First-principles data

With r²SCAN, we obtain for Co2W4O11Te2 [I4/mmm, no. 139] a volume of 15.9 Å3/atom.

With r²SCAN, we obtain for praseodymium titanate [Fd-3m, no. 227] a volume of 12.7 Å3/atom.

With r²SCAN, we obtain for Hf6Pb3C4 [P-6m2, no. 187] a volume of 17.6 Å3/atom.

With r2SCAN+rVV10, we obtain for Ag2MgTe2 [P-3m1, no. 164] a volume of 24.8 Å3/atom.

Calculations on ScCo4Si2 [P42/mnm] with r²SCAN yield a volume of 12.6 Å3/atom.

Calculations on La3N4H3 [P2/m, no. 10] with r²SCAN yield a volume of 14.9 Å3/atom.

With r²SCAN, we obtain for ScMg3 [I-43m, no. 217] a volume of 23.3 Å3/atom.

With r²SCAN, we obtain for CsRb [Pmma] a volume of 108.0 Å3/atom.

With r2SCAN+rVV10, we obtain for Tl2Cd2GaTa3O14 [C2/m] a volume of 12.3 Å3/atom.

With HSE, we obtain for B2SeS [R3m, no. 160] a volume of 17.1 Å3/atom.

Calculations on Sn5As6 [R3m, no. 160] with r²SCAN yield a volume of 25.2 Å3/atom.

Calculations on SrHfP2 [R-3m, no. 166] with r²SCAN yield a volume of 22.7 Å3/atom.

Calculations on YPa3N4 [P4/nmm, no. 129] with GGA-PBEsol yield a volume of 14.6 Å3/atom.

Calculations on Na2Co3Fe3Se6 [P3] with r²SCAN yield a volume of 19.2 Å3/atom.

With r²SCAN, we obtain for Na6WSiS8 [I-4, no. 82] a volume of 22.4 Å3/atom.

Calculations on ZrGeTe [P4/nmm, no. 129] with r2SCAN+rVV10 yield a volume of 21.8 Å3/atom. Measurements on ZrGeTe (P4/nmm) find a volume of 21.42 Å³/atom (diffraction).

Calculations on Cs24Th11PoSe36 [Cm, no. 8] with HSEsol yield a volume of 36.9 Å3/atom.

Calculations on Sr3AlHO4 [I4/mcm] with r²SCAN yield a volume of 14.1 Å3/atom.

Calculations on LiTiVO4 [Imma] with r²SCAN yield a volume of 10.3 Å3/atom.

Calculations on Cd10P2O4S9F4 [I-4] with r2SCAN+rVV10 yield a volume of 20.8 Å3/atom.

With r2SCAN+rVV10, we obtain for Al2Te2S [Cc] a volume of 28.9 Å3/atom.

With r²SCAN, we obtain for Ca4TiN4 [P-43n, no. 218] (spin polarization neglected) a volume of 14.9 Å3/atom. In experiments on Ca4TiN4 (P-1), the volume is 15.77 Å³/atom (diffraction).

Calculations on PdCd [P4/mmm] with r²SCAN yield a volume of 16.9 Å3/atom. Experimentally, it has a volume of 16.64 Å³/atom (diffraction).

Calculations on V3Ge2C2 [R-3m] with r²SCAN yield a volume of 11.7 Å3/atom.